orthorhombic MgK<sub>2</sub>Cl<sub>3</sub>F in Immm, orthorhombic by r²SCAN with spin–orbit coupling => r²SCAN energy gap with spin-orbit interaction 6.00 eV
Bi14WO24 in P1 by r²SCAN with spin–orbit coupling => r²SCAN energy gap with spin-orbit interaction 2.83 eV
monoclinic SbSeO<sub>3</sub>F in P2<sub>1</sub>/m, monoclinic by r²SCAN with spin–orbit coupling => r²SCAN energy gap with spin-orbit interaction 3.95 eV
monoclinic PaLi<sub>5</sub>O<sub>5</sub> in C2/m, monoclinic by r²SCAN with spin–orbit coupling => r²SCAN energy gap with spin-orbit interaction 3.26 eV
Rb3LaAc2O6 in C2/m by r²SCAN with spin–orbit coupling => r²SCAN energy gap with spin-orbit interaction 3.49 eV
tetragonal ordered CuBr<sub>0.5</sub>Cl<sub>0.5</sub> in I-42d, tetragonal by r²SCAN with spin–orbit coupling => r²SCAN energy gap with spin-orbit interaction 0.93 eV
Mg2SeS in I-42d by r²SCAN with spin–orbit coupling => r²SCAN energy gap with spin-orbit interaction 3.57 eV
monoclinic RbCd(SCN)3 in P2_1/c, no. 14 by r²SCAN with spin–orbit coupling => r²SCAN energy gap with spin-orbit interaction 3.77 eV
tetragonal Zn<sub>2</sub>La<sub>2</sub>SbAsO<sub>2</sub> in P4mm, tetragonal by r²SCAN with spin–orbit coupling => r²SCAN energy gap with spin-orbit interaction 0.29 eV
monoclinic SnSrSiS<sub>4</sub> in P2<sub>1</sub>/m, monoclinic by r²SCAN with spin–orbit coupling => r²SCAN energy gap with spin-orbit interaction 2.28 eV
triclinic C<sub>12</sub>H<sub>17</sub>Cl<sub>3</sub>N<sub>2</sub>Pd in P-1, triclinic by r²SCAN with spin–orbit coupling => r²SCAN energy gap with spin-orbit interaction 2.74 eV
orthorhombic InLa<sub>3</sub>Te<sub>6</sub> in Cmc2<sub>1</sub>, orthorhombic by r²SCAN with spin–orbit coupling => r²SCAN energy gap with spin-orbit interaction 1.07 eV
monoclinic C8H6BrNS2 in P2_1, no. 4 by r²SCAN with spin–orbit coupling => r²SCAN energy gap with spin-orbit interaction 3.06 eV
trigonal CaTi(PO4)2 in #164 by r²SCAN with spin–orbit coupling => r²SCAN energy gap with spin-orbit interaction 2.55 eV
monoclinic GaAgBa<sub>4</sub>S<sub>6</sub> in P2<sub>1</sub>/c, monoclinic by r²SCAN with spin–orbit coupling => r²SCAN energy gap with spin-orbit interaction 2.29 eV
tetragonal ReAc<sub>2</sub>O<sub>5</sub> in I4/m, tetragonal by r²SCAN with spin–orbit coupling => r²SCAN energy gap with spin-orbit interaction 1.20 eV
rhombohedral AuNa<sub>5</sub>As<sub>2</sub> in R-3m, rhombohedral by r²SCAN with spin–orbit coupling => r²SCAN energy gap with spin-orbit interaction 0.56 eV
tetragonal CaRb<sub>2</sub>H<sub>2</sub>Cl<sub>2</sub> in I4/mmm, tetragonal by r²SCAN with spin–orbit coupling => r²SCAN energy gap with spin-orbit interaction 4.28 eV
triclinic SnZnF<sub>4</sub> in P1, triclinic by r²SCAN with spin–orbit coupling => r²SCAN energy gap with spin-orbit interaction 3.78 eV
tetragonal TaFr<sub>2</sub>OCl<sub>5</sub> in I4mm, tetragonal by r²SCAN with spin–orbit coupling => r²SCAN energy gap with spin-orbit interaction 3.05 eV
tetragonal BaTeO<sub>4</sub> in I4<sub>1</sub>/a, tetragonal by r²SCAN with spin–orbit coupling => r²SCAN energy gap with spin-orbit interaction 3.42 eV
YBiBr6 in C2 by r²SCAN with spin–orbit coupling => r²SCAN energy gap with spin-orbit interaction 2.77 eV
K2NaBAs2 in C2/m by r²SCAN with spin–orbit coupling => r²SCAN energy gap with spin-orbit interaction 1.92 eV
monoclinic Sn<sub>2</sub>P<sub>2</sub>Se<sub>6</sub> in Pc, monoclinic by r²SCAN with spin–orbit coupling => r²SCAN energy gap with spin-orbit interaction 1.60 eV; vs observed: band gap = 2.0 eV (77 K)